| Compound | Symmetry | System | Functional | Volume [Å³/atom] | experiment |
|---|---|---|---|---|---|
| CsCl-type KH | - | (001)-plane biaxial strain: -1.2% | PBE0 | 19 | unstrained KH (Fm-3m): volume 23.15 Å³/atom (diffraction) |
| LuFCl2 | C2/c | at 12 GPa | PET-OMat-S (machine-learned potential) | 17 | - |
| Mg3HfPd4 | P4/mmm, no. 123 | - | DFT-PBEsol | 16 | - |
| AgCu5 | Pmmm, no. 47 | - | EAM (force field) | 13 | - |